First-principles data

Compound & Space group & Functional & ΔH$_{f}$ [eV atom⁻¹] & experiment \\
\hline
RbMgRu4AlAs3 & I4/mmm & r2SCAN & -0.4 & - \\
BaH$_{3}$NaPd & No. 194 & PBE & -0.4 & - \\
MgTcTi$_{2}$ & No. 225 & r2SCAN & -0.1 & - \\
YB3O6 & C2 & r2SCAN & -2.9 & - \\
Cd$_{3}$CsTe$_{5}$Y & No. 160 & r2SCAN & -1.0 & - \\
AuBr$_{4}$Rb & No. 14 & PBEsol & -0.7 & formation enthalpy -497.5 kJ/mol (isoperibol solution calorimetry) \\
Cl$_{4}$Re & No. 18 & r²SCAN+rVV10 & -0.8 & - \\
As$_{7}$K$_{3}$ & No. 160 & r²SCAN+rVV10 & -0.3 & - \\
Be$_{2}$Fe$_{2}$Y & No. 139 & r2SCAN & 0.0 & - \\
Ag$_{2}$Ba$_{2}$Se$_{3}$ & No. 166 & PBE & -1.2 & - \\
As$_{2}$Be$_{2}$O$_{7}$ & No. 6 & r²SCAN+rVV10 & -1.9 & - \\
KNaSi2 & C2/c & r2SCAN & -0.1 & - \\
KLiLu$_{2}$O$_{4}$ & No. 38 & r²SCANh & -3.0 & - \\
Al$_{4}$LaNi & No. 63 & PBE & -0.5 & - \\
PdPtZn & No. 62 & PBE & -0.4 & - \\
dolomite-type B$_{2}$CrO$_{6}$Yb & - & r²SCAN+U & -2.9 & - \\